Calculated properties

| formula | space group | case | method | remark | volume per atom [Å^3/atom] | experiment |
|---|---|---|---|---|---|---|
| AlN | P-6m2 | - | PBEsol+D3 | - | 8.9 | AlN (P63mc): volume 10.43 Å³/atom (diffraction) |
| intermetallic NiAg | R-3m | uniaxial [0001] strain of +1% | EAM (force field) | - | 14.6 | - |
| iron gallium telluride FeGa2Te4 | P-42m | under biaxial strain of +2% in the (001) plane | SevenNet-0 (machine-learned potential) | not the ground state | 31.8 | - |
| HfZrGe2O8 | I-4 | under biaxial strain of -1.5% in the (001) plane | GGA-PBE | - | 10.5 | - |
| AuHgPbSb2 | Cm | - | GGA-PBEsol | - | 27.1 | - |
| TiAl2 | Cmmm | +1% uniaxial strain along [010] | DFT-LDA | - | 15.3 | unstrained TiAl2 (Cmmm): volume 16.09 Å³/atom (diffraction) |
| BiScSe2Te | R3m | - | PBE+D3(BJ) | - | 27.2 | - |
| Gd2LaNi4P4 | Immm | - | PBE+U | - | 16.5 | - |
| CoNi3Ge2Si2 | Pm | uniaxial [001] strain of +0.5% | r²SCAN | - | 12.5 | - |
| wurtzite zinc(II) selenide | - | - | PW91 | - | 24.1 | volume 22.39 Å³/atom (diffraction) |
| GeTi2SnO6 | P4/mmm | - | GGA-PBEsol | - | 11.6 | - |
| Cu2CdGeTe4 | I-4 | under biaxial strain of +0.75% in the (110) plane | PET-OMAD-S (machine-learned potential) | - | 28.4 | - |
| Sc2GaN3 | Immm | at 20 GPa | GGA-PBEsol | - | 9.9 | - |
| magnesium cadmium tin oxide MgCd2SnO4 | P3m1 | - | GGA-PBE | - | 16.4 | - |
| cadmium lead telluride CdPbTe2 | P3m1 | - | PET-OMAD-S (machine-learned potential) | - | 39.7 | - |
| zinc-blende gallium antimonide | F-43m | under biaxial strain of -1% in the (001) plane | GGA-PBEsol | - | 28.2 | - |
| β-silicon nitride | - | under biaxial strain of +2% in the (11-20) plane | GFN1-xTB (tight binding) | - | 11.6 | unstrained Si3N4 (P63/m): volume 10.39 Å³/atom (150 K, diffraction) |
| Si2Sb2O | I4/mmm | - | GGA-PBE | - | 27.4 | - |
| magnesium cadmium zinc oxide Mg2CdZn2O5 | Imm2 | - | MACE-MPA-0 (machine-learned potential) | - | 13.1 | - |
| W2SSe3 | P3m1 | - | GFN1-xTB (tight binding) | - | 18.3 | - |
| intermetallic Fe2Pt2Co3 | I4/mmm | - | GGA-PBE | - | 12.7 | - |
| zirconium niobium nitride ZrNbN2 | P-6m2 | uniaxial [11-20] strain of +2.4% | PET-OMat-S (machine-learned potential) | - | 11.6 | - |
| HfVSiGe | Pmm2 | - | PET-OMAD-S (machine-learned potential) | - | 15.6 | - |
| CdS (cadmium(II) sulfide) | P63mc | - | Stillinger-Weber (force field) | - | 24.8 | CdS (F-43m): volume 24.81 Å³/atom (diffraction) |
| sodium lithium sulfide Na5LiS6 | Amm2 | under 2 GPa pressure | PET-OMat-S+D3(BJ) (machine-learned potential) | - | 19.3 | - |
| indium scandium oxide InSc3O6 | Cm | - | MACE-MPA-0 (machine-learned potential) | - | 12.7 | - |
| Ga3AlP2As2 | Cm | uniaxial [001] strain of +0.75% | PET-OMat-S+D3(BJ) (machine-learned potential) | - | 21.6 | - |
| SnAlAsSe | P4/mmm | - | r²SCAN | - | 22.4 | - |
| Ti5NbN6 | P-3m1 | +2.25% uniaxial strain along [1-100] | GGA-PBEsol | - | 9.6 | - |
| mercury lead oxide HgPbO3 | R32 | - | GGA-PBEsol | - | 14.8 | - |
| lead zirconium tin oxide Pb2ZrSnO6 | P4/mmm | - | DFT-LDA | - | 13.6 | - |
| CsKBrI | P4mm | under biaxial strain of +2% in the (100) plane | GGA-PBEsol | - | 47.7 | - |